{"compound": "TiCr₂", "space_group": "#227", "system": "Rh incorporated on the Ti sublattice, site fraction 1/8", "method": "v2-sregTM", "density of states within about 0.4 eV of the Fermi level [states/eV per atom]": 0.867}
{"compound": "Ca₂PtO₄", "space_group": "#55", "method": "DFT-r2SCAN", "bulk modulus [GPa]": 132}
{"compound": "Mg₂HgZn₂Se₅ (11-20) surface", "space_group": "#160", "system": "8.3 Å slab", "method": "DFT-HSE06", "calculated smallest direct gap [eV]": 2.526}
{"compound": "Ta₂Nb₂CrN₅ (110) surface", "space_group": "#107", "system": "6.5 Å slab", "method": "DFT-HSE06", "remark": "not the ground state", "largest spin moment on one atom [μB]": 3.134}
{"compound": "Mg₂ScSbO₆", "space_group": "#146", "system": "neutral native Sc interstitial, vs. pure elements, 40 atoms/cell", "method": "DFT-HSE06", "remark": "doubtful: it includes the strain energy of another functional's geometry", "defect formation energy [eV]": 1.43}
{"compound": "Ag₂CdSiSSe₃ (010) surface", "space_group": "#8", "system": "4.1 Å slab", "method": "DFT-r2SCAN", "ionization energy [eV]": 5.70}
{"compound": "Ti₂SiGe₃", "space_group": "#21", "system": "neutral vacant Si site, vs. pure elements, 36 atoms/cell", "method": "DFT (LDA)", "remark": "doubtful: it includes the strain energy of another functional's geometry", "defect formation energy [eV]": 2.29}
{"compound": "Cs₂CaZn₂SeS₃", "space_group": "#8", "method": "DFT-HSE06", "elastic Debye temperature [K]": 222.0}
{"compound": "Hf₂MnRh", "space_group": "#225", "method": "DFT-PBEsol", "lattice constant a [Å]": 6.346, "density [g/cm³]": 13.38, "mean distance to the nearest neighbour [Å]": 2.748, "shortest distance between two atoms [Å]": 2.748}
{"compound": "MnZn₂N₃ (100) surface", "space_group": "#36", "system": "4.7 Å slab", "method": "r2SCAN+rVV10", "remark": "not the ground state", "electron affinity [eV]": 4.10}
{"compound": "Sc₄C₂SbAs", "space_group": "#38", "method": "OFR2", "density of states within about 0.4 eV of the Fermi level [states/eV per atom]": 0.293}
{"compound": "MnPt₂Sn₄ (10-11) surface", "space_group": "#166", "system": "11.1 Å slab", "method": "DFT-r2SCAN", "net moment [μB/atom]": 0.59}
{"compound": "VCr₂AlB₄", "space_group": "#47", "system": "Zr incorporated on the vanadium sublattice, site fraction 1/4", "method": "optB86b-vdW", "remark": "doubtful: it includes the strain energy of another functional's geometry", "substitution energy [eV]": 0.81}
{"compound": "HfTi3C2N2", "space_group": "P4mm", "system": "(110) surface, 10.9 Å film", "method": "DFT-PBEsol", "work function [eV]": 3.37}
{"compound": "NbFe₂In (110) surface", "space_group": "#225", "system": "4.3 Å slab", "method": "DFT-PBEsol", "density of states within about 0.2 eV of the Fermi level [states/eV per atom]": 1.204, "spin polarisation near the Fermi level [%]": -39.42, "largest spin moment on one atom [μB]": 1.166}
{"compound": "Ru2Rh3CoAl6", "space_group": "I4/mmm", "method": "DFT-r2SCAN", "remark": "doubtful", "density of states within about 0.4 eV of the Fermi level [states/eV per atom]": 0.259}
{"compound": "Sr₂ScSbO₆", "space_group": "#12", "method": "DFT-HSE06", "calculated widest gap near the Fermi level [eV]": 5.617, "calculated gap between filled and empty levels [eV]": 5.617}
{"compound": "Ta₆CoSn₂", "space_group": "#157", "method": "DFT-r2SCAN", "density of states within about 0.4 eV of the Fermi level [states/eV per atom]": 0.572}
{"compound": "InCuGa₂O₄ (11-20) surface", "space_group": "#187", "system": "6.0 Å slab", "method": "DFT-HSE06", "remark": "doubtful: the cells may differ in a second way, such as a distortion that only some of them made, so their differences needn't come from the stated change", "electron affinity [eV]": 4.78}
{"compound": "InAu₂SnBi (010) surface", "space_group": "#12", "system": "8.9 Å slab", "method": "SOGGA", "remark": "doubtful", "density of states within about 0.2 eV of the Fermi level [states/eV per atom]": 0.306}
{"compound": "MoAl", "space_group": "P4/nmm", "method": "DFT-PBEsol", "bulk modulus [GPa]": 175}
{"compound": "ZnMoO₄", "space_group": "#14", "method": "PET-OMAD-S (machine-learned potential)", "volume [Å³/atom]": 26.1, "measured": "ZnMoO4 (P-1): volume 14.27 Å³/atom (diffraction)"}
{"compound": "H6CoN2Cl2", "space_group": "Imma", "system": "neutral N-on-Cl antisite, 44-atom cell, from the pure elements", "method": "DFT-HSE06", "remark": "doubtful: it includes the strain energy of another functional's geometry", "defect formation energy [eV]": 4.54}
{"compound": "RuIrCo₄ (010) surface", "space_group": "#38", "system": "3.9 Å slab", "method": "DFT-PBEsol", "surface energy [J/m2]": 3.13}
{"compound": "Zr5TiZn6", "space_group": "Cmmm", "system": "(010) surface, 13.8 Å film", "method": "DFT (LDA)", "remark": "doubtful: it includes the strain energy of another functional's geometry", "surface energy [J/m2]": 2.01}
{"compound": "WPt₃", "space_group": "#59", "method": "DFT (LDA)", "density of states within about 0.4 eV of the Fermi level [states/eV per atom]": 0.597}
{"compound": "PdFeCl4", "space_group": "I-4", "system": "Cr substituting for Fe, 1 in 4", "method": "WC", "remark": "doubtful: it includes the strain energy of another functional's geometry", "substitution energy [eV]": 0.24}
{"compound": "CoPt₆Ni₅", "space_group": "#65", "method": "DFT-PBEsol", "bulk modulus [GPa]": 253}
{"compound": "A-type Gd₂O₃", "system": "Ce incorporated on the Gd sublattice, site fraction 1/12", "method": "DFT-PBEsol", "substitution energy [eV]": 0.76}
{"compound": "Tl₂PtCl₄Br₂ (101) surface", "space_group": "#139", "system": "22.8 Å slab", "method": "HISS", "ionization energy [eV]": 7.81}
{"compound": "Mg₂LaZn₂ (100) surface", "space_group": "#139", "system": "8.6 Å slab", "method": "r2SCAN+SOC", "density of states within about 0.2 eV of the Fermi level [states/eV per atom]": 0.746}
{"compound": "HfTa₅W₆ (001) surface", "space_group": "#71", "system": "13.7 Å slab", "method": "DFT-PBEsol", "work function [eV]": 4.90}